Calculated properties

Ge3Si5 (space group Cm) by mBJ => calculated smallest direct gap 1.112 eV
MoReSe4 (space group P-6m2) by r2SCAN+rVV10 => density of states within about 0.2 eV of the Fermi level 0.600 states/eV per atom
zinc phosphide (space group Pn-3m) by PET-OMat-S (machine-learned potential) => volume 19 Å³/atom; vs experiment: Zn3P2 (P42/nmc): volume 18.59 Å³/atom (diffraction)
TaTi2MoCN3 (space group P3m1) by r2SCAN => net moment 0.2 μB/atom